{"compound": "TiGeO₃", "space_group": "No. 148", "method": "r²SCANh, of the electrons alone, at long wavelengths", "double refraction": 0.329, "refractive index": 2.213}
{"compound": "Ba₂MgB₆O₁₂", "space_group": "No. 148", "method": "HSE06, of the electrons alone, at long wavelengths", "double refraction": 0.113, "refractive index": 1.650}
{"compound": "Ca2SnC6O6N6", "space_group": "R-3", "method": "r²SCANh, of the electrons alone, at long wavelengths", "double refraction": 0.315, "refractive index": 1.902}
{"compound": "CaCuO2", "space_group": "P4/mmm", "method": "HSE06, on the structure from r²SCAN+U, of the electrons alone, at long wavelengths", "double refraction": 0.440, "refractive index": 2.223}
{"compound": "ordered In₀.₁₂₅Al₀.₈₇₅N", "space_group": "No. 8", "method": "r²SCANh, of the electrons alone, at long wavelengths", "double refraction": 0.042, "refractive index": 2.085}
{"compound": "PbZrO3", "space_group": "Amm2", "expt.": "PbZrO3 (Pbam): refractive index = 2.16 (at 589 nm, least principal value)", "method": "r²SCANh, of the electrons alone, at long wavelengths", "double refraction": 0.077, "refractive index": 2.280}
{"compound": "Pb₂TiPoO₆", "space_group": "No. 12", "method": "HSE06, of the electrons alone, at long wavelengths", "double refraction": 0.071, "refractive index": 2.616}
{"compound": "TiSn₂SiO₆", "space_group": "No. 160", "method": "HSE06, of the electrons alone, at long wavelengths", "double refraction": 0.065, "refractive index": 2.484}
{"compound": "KYSnS4", "space_group": "P21", "method": "HSEsol, of the electrons alone, at long wavelengths", "double refraction": 0.316, "refractive index": 2.114}
{"compound": "BaHf(BO₃)₂", "space_group": "No. 148", "method": "r²SCAN0, of the electrons alone, at long wavelengths", "double refraction": 0.110, "refractive index": 1.723}
{"compound": "lithium zinc niobate", "space_group": "No. 74", "method": "r²SCANh, of the electrons alone, at long wavelengths", "double refraction": 0.237, "refractive index": 2.046}
{"compound": "Li₂Pb₂O₃", "space_group": "No. 199", "method": "HSE06, of the electrons alone, at long wavelengths", "double refraction": 0.000, "refractive index": 2.401}
{"compound": "B1 lead sulfide", "expt.": "refractive index = 4.3 (galena, at 589 nm)", "method": "HSE06, of the electrons alone, at long wavelengths", "double refraction": 0.000, "refractive index": 3.614}
{"compound": "lithium metavanadate", "space_group": "No. 4", "method": "r²SCAN, of the electrons alone, at long wavelengths", "double refraction": 0.137, "refractive index": 1.762}
{"compound": "Al7O3(PO4)5", "space_group": "P1", "method": "r²SCAN, of the electrons alone, at long wavelengths", "double refraction": 0.009, "refractive index": 1.464}
{"compound": "MgSiAs2", "space_group": "Pna21", "method": "r²SCANh, of the electrons alone, at long wavelengths", "double refraction": 0.063, "refractive index": 2.854}
{"compound": "sodium perrhenate", "space_group": "No. 88", "method": "r²SCANh, of the electrons alone, at long wavelengths", "double refraction": 0.061, "refractive index": 1.687}
{"compound": "CsBeB₃O₆", "space_group": "No. 33", "method": "r²SCAN, of the electrons alone, at long wavelengths", "double refraction": 0.066, "refractive index": 1.586}
{"compound": "ordered Zr₀.₂₅Ti₀.₇₅O₂", "space_group": "No. 21", "method": "HSE06, of the electrons alone, at long wavelengths", "double refraction": 0.072, "refractive index": 2.210}
{"compound": "K₂HfO₃", "space_group": "No. 63", "method": "r²SCAN0, of the electrons alone, at long wavelengths", "double refraction": 0.081, "refractive index": 1.641}
{"compound": "LaGdCuTiO₆", "space_group": "No. 7", "method": "HSE06, on the structure from r²SCAN+U, of the electrons alone, at long wavelengths", "double refraction": 0.072, "refractive index": 2.228}
{"compound": "InGa2N3", "space_group": "Cmc21", "method": "r²SCANh, of the electrons alone, at long wavelengths", "double refraction": 0.028, "refractive index": 2.393}
{"compound": "alpha-bismuth ferrite", "expt.": "size of the birefringence = 0.34 (at 550 nm, optically negative, 297 K, retardation measured on an oblique cut); BiFeO3 (rhombohedral perovskite, R3c): refractive index = 2.6 (at 445 nm, 298 K, approximate peak value, sol-gel film on Si, trace Bi2Fe4O9, spectroscopic ellipsometry)", "method": "PBEsol+U, of the electrons alone, at long wavelengths", "double refraction": 0.187, "refractive index": 2.893}
{"compound": "alpha-mercurous molybdate", "space_group": "No. 15", "method": "r²SCAN, of the electrons alone, at long wavelengths", "double refraction": 0.590, "refractive index": 2.511}